Formula; Symmetry; Theory; Remark; Result; observed
InGaO3; R3c; GGA-PBEsol; -; "elastic stiffness constant C44 65.52 GPa; ν (Hill average) 0.313; longitudinal wave speed cL in a polycrystal 6.278 km/s; polycrystalline shear wave velocity 3.278 km/s; Debye temperature from elastic constants 490.1 K"; -
ordered In0.5Ga0.5Se; P-3m1; PET-MAD-S 1.6+D3(BJ) (machine-learned potential); -; "elastic stiffness constant C44 9.40 GPa; ν (Hill average) 0.261"; -
MgZn4CdO6; P3m1; MACE-MPA-0 (machine-learned potential); -; "elastic stiffness constant C44 27.35 GPa; maximum zone-centre vibrational frequency of the computational cell 543.7 1/cm; ΔE_mix vs. P3m1 MgZn5O6 and P3m1 MgCd5O6 15.97 meV per atom"; -
GeSi3C3Sn; P3m1; PET-OMat-S (machine-learned potential); -; elastic stiffness constant C44 76.83 GPa; -
CdZnO2; P3m1; GGA-PBEsol; doubtful; "elastic stiffness constant C44 18.00 GPa; ν (Hill average) 0.403; longitudinal wave speed cL in a polycrystal 4.863 km/s; polycrystalline shear wave velocity 1.961 km/s; Debye temperature from elastic constants 275.6 K"; -
LiBiO3; R-3; r2SCAN+rVV10; -; "elastic stiffness constant C44 11.33 GPa; maximum zone-centre vibrational frequency of the computational cell 567.6 1/cm; ν (Hill average) 0.345; longitudinal wave speed cL in a polycrystal 3.893 km/s; polycrystalline shear wave velocity 1.895 km/s; Debye temperature from elastic constants 275.4 K"; -
BeGeAs2; I-42d; GGA-PBE; -; "elastic stiffness constant C44 62.58 GPa; ν (Hill average) 0.201; longitudinal wave speed cL in a polycrystal 5.413 km/s; polycrystalline shear wave velocity 3.310 km/s; Debye temperature from elastic constants 398.7 K"; -
ordered Hg0.5Zn0.5S0.5Se0.5; R3m; Stillinger-Weber (force field); -; "elastic stiffness constant C44 25.63 GPa; ν (Hill average) 0.323; longitudinal wave speed cL in a polycrystal 4.076 km/s; polycrystalline shear wave velocity 2.083 km/s; Debye temperature from elastic constants 240.8 K"; -
beta-Sn3N4; P63/m; GGA-PBEsol; -; "elastic stiffness constant C44 33.79 GPa; maximum zone-centre vibrational frequency of the computational cell 760.7 1/cm; ν (Hill average) 0.375; empirically estimated Vickers hardness 4.733 GPa; longitudinal wave speed cL in a polycrystal 5.155 km/s; polycrystalline shear wave velocity 2.305 km/s"; Sn3N4 (γ, spinel, Fd-3m): Vickers hardness 11 GPa
WSiC2; R3m; PET-OMat-S (machine-learned potential); -; elastic stiffness constant C44 67.54 GPa; -
Ru2Pt2NiAl5; P4mm; MACE-MPA-0 (machine-learned potential); -; elastic stiffness constant C44 92.29 GPa; -
MnFe2Co; P3m1; MEAM (force field); -; "elastic stiffness constant C44 42.77 GPa; ν (Hill average) 0.366; longitudinal wave speed cL in a polycrystal 5.519 km/s; polycrystalline shear wave velocity 2.535 km/s; Debye temperature from elastic constants 374.8 K"; -
ordered MnS0.5Te0.5; R3m; PET-OMat-S (machine-learned potential); -; "elastic stiffness constant C44 3.50 GPa; ν (Hill average) 0.387; longitudinal wave speed cL in a polycrystal 2.877 km/s; polycrystalline shear wave velocity 1.235 km/s; Debye temperature from elastic constants 139.6 K"; -
ordered Cd0.4Zn0.6S0.6Se0.4; R3m; PET-OMat-S (machine-learned potential); -; elastic stiffness constant C44 19.77 GPa; -
Sr3HfTi2O9; P-3m1; SevenNet-l3i5 (machine-learned potential); -; "elastic stiffness constant C44 101.4 GPa; maximum zone-centre vibrational frequency of the computational cell 826.5 1/cm; ν (Hill average) 0.255; longitudinal wave speed cL in a polycrystal 7.034 km/s; polycrystalline shear wave velocity 4.032 km/s; Debye temperature from elastic constants 568.7 K"; -
Sr5Ta2Nb2O15; P-3m1; SevenNet-l3i5+D3(BJ) (machine-learned potential); -; "elastic stiffness constant C44 28.56 GPa; maximum zone-centre vibrational frequency of the computational cell 868.3 1/cm"; -
FeCo4; I4/mmm; EAM (force field); -; "elastic stiffness constant C44 100.2 GPa; ν (Hill average) 0.354; longitudinal wave speed cL in a polycrystal 5.205 km/s; polycrystalline shear wave velocity 2.471 km/s; Debye temperature from elastic constants 369.6 K"; -
Fe5Co4Ni; P4/mmm; PET-OMat-S (machine-learned potential); -; "elastic stiffness constant C44 113.7 GPa; ν (Hill average) 0.354"; -
ordered AlP0.5Sb0.375As0.125; R3m; PET-MAD-S 1.6 (machine-learned potential); -; "elastic stiffness constant C44 32.09 GPa; maximum zone-centre vibrational frequency of the computational cell 420.3 1/cm; ΔE_mix vs. R3m Al2PAs and R3m Al2PSb 10.03 meV per atom"; -
PVO4; I-4; GGA-PBE; -; "elastic stiffness constant C44 6.19 GPa; maximum atom-resolved spin moment 1.446 μB"; PVO4 (Cmcm): ordered moment 0.8 μB (for V, at 2 K, by neutron diffraction, on a powder)
ordered BiTe0.5Se0.5; P3m1; PET-MAD-S 1.6+D3(BJ) (machine-learned potential); -; elastic stiffness constant C44 18.75 GPa; -
ordered InSb0.125P0.375As0.5; R3m; PET-OMAD-S (machine-learned potential); -; "elastic stiffness constant C44 22.79 GPa; maximum zone-centre vibrational frequency of the computational cell 297.6 1/cm; ΔE_mix vs. R3m In2PAs and R3m In2SbAs 9.607 meV per atom; ν (Hill average) 0.296; empirically estimated Vickers hardness 3.945 GPa; longitudinal wave speed cL in a polycrystal 4.112 km/s"; -
Rb2AgSbI6; P4/mmm; PET-MAD-S 1.6 (machine-learned potential); -; "elastic stiffness constant C44 3.94 GPa; maximum zone-centre vibrational frequency of the computational cell 124.2 1/cm; ν (Hill average) 0.325; longitudinal wave speed cL in a polycrystal 2.494 km/s; polycrystalline shear wave velocity 1.271 km/s; Debye temperature from elastic constants 120.5 K"; -
GdCo3Ni2; P6/mmm; PET-OMat-S (machine-learned potential); -; "elastic stiffness constant C44 58.76 GPa; maximum zone-centre vibrational frequency of the computational cell 278.6 1/cm; ΔE_mix vs. P6/mmm GdCo5 and P6/mmm GdNi5 15.26 meV per atom; ν (Hill average) 0.309; longitudinal wave speed cL in a polycrystal 4.829 km/s; polycrystalline shear wave velocity 2.538 km/s"; -
RhCo4; I4/m; PET-OMat-S (machine-learned potential); -; "elastic stiffness constant C44 126.1 GPa; ν (Hill average) 0.257; longitudinal wave speed cL in a polycrystal 5.134 km/s; polycrystalline shear wave velocity 2.935 km/s; Debye temperature from elastic constants 428.0 K"; -
ordered ZnSe0.4Te0.6; R3m; PET-MAD-S 1.6+D3(BJ) (machine-learned potential); -; "elastic stiffness constant C44 24.22 GPa; ν (Hill average) 0.285; longitudinal wave speed cL in a polycrystal 3.997 km/s; polycrystalline shear wave velocity 2.193 km/s; Debye temperature from elastic constants 246.7 K"; -
NbMoCN; P3m1; SevenNet-0 (machine-learned potential); -; "elastic stiffness constant C44 99.31 GPa; ν (Hill average) 0.368; longitudinal wave speed cL in a polycrystal 7.437 km/s; polycrystalline shear wave velocity 3.394 km/s; Debye temperature from elastic constants 513.2 K"; -
AuCu5Sn6; P-3m1; PET-MAD-S 1.6 (machine-learned potential); -; elastic stiffness constant C44 37.90 GPa; -
Fe2CoNi; P4/mmm; EAM (force field); -; elastic stiffness constant C44 97.55 GPa; -
ScInGa2O6; R3; MACE-MPA-0 (machine-learned potential); -; "elastic stiffness constant C44 69.89 GPa; ν (Hill average) 0.319; longitudinal wave speed cL in a polycrystal 6.845 km/s; polycrystalline shear wave velocity 3.531 km/s; Debye temperature from elastic constants 525.1 K"; -
ordered Sn0.25Si0.75; P3m1; r2SCAN meta-GGA; -; "elastic stiffness constant C44 40.85 GPa; ν (Hill average) 0.222; longitudinal wave speed cL in a polycrystal 6.383 km/s; polycrystalline shear wave velocity 3.814 km/s; Debye temperature from elastic constants 438.7 K"; -
W4Mo3; I4/mmm; EAM (force field); -; "elastic stiffness constant C44 136.3 GPa; ν (Hill average) 0.293; longitudinal wave speed cL in a polycrystal 5.602 km/s; polycrystalline shear wave velocity 3.030 km/s; Debye temperature from elastic constants 400.4 K"; -